sodium potassium telluride NaKTe [F-43m, no. 216] | AK13 | calculated E_gap 5.7 eV
Tl2SCl6 [Fm-3m, no. 225], in the Cs2SCl6 lattice | HSE | calculated E_gap 3.1 eV
W7Cu [C2/m] | HISS | calculated E_gap 0.0 eV
K2TlAsCl6 [R3, no. 146], biaxial ε_∥ = -0.8%, (11-20) plane | optB88-vdW | calculated E_gap 2.3 eV
Al2B3N5 [Imm2, no. 44], biaxial ε_∥ = -1%, (001) plane | B1WC | calculated E_gap 4.3 eV
Al2S2IBr [Cm], +1.2% shear strain between [010] and [100] | DSH | calculated E_gap 4.0 eV
gallium aluminum nitride GaAl2N3 [P4/nmm, no. 129], biaxial ε_∥ = +2.4%, (110) plane | BLYP | calculated E_gap 1.2 eV [lab value: GaAl2N3 (alloy, P63mc): band gap 4.87 eV (film, optical transmittance and reflectance)]
ordered InP0.5As0.25Sb0.25 [I-4, no. 82] | r²SCANh | calculated E_gap 0.8 eV
Hf2ZrTiN2 [Amm2] | PBEsol+SOC | calculated E_gap 0.0 eV
HfTaCu intermetallic [I4mm, no. 107] | HSE | calculated E_gap 0.0 eV
MgSc4C2S [P-6m2, no. 187] | LDA | calculated E_gap 0.0 eV
Fe3Ni3SbAs2 [P-62m, no. 189] | HSE (remark: not the ground state) | calculated E_gap 0.0 eV
TaNbCu3In3 intermetallic [P4mm, no. 99] | MS-PBEl | calculated E_gap 0.0 eV
magnesium sulfide MgS [P42/mnm, no. 136] | HSE | calculated E_gap 4.4 eV
silver rhodium selenide AgRhSe2 [R3m, no. 160], in the KRhSe2 lattice | HSE | calculated E_gap 0.6 eV
Rb2MoOBr5 [I4mm, no. 107] | PBEsol+DMFT | calculated E_gap 0.8 eV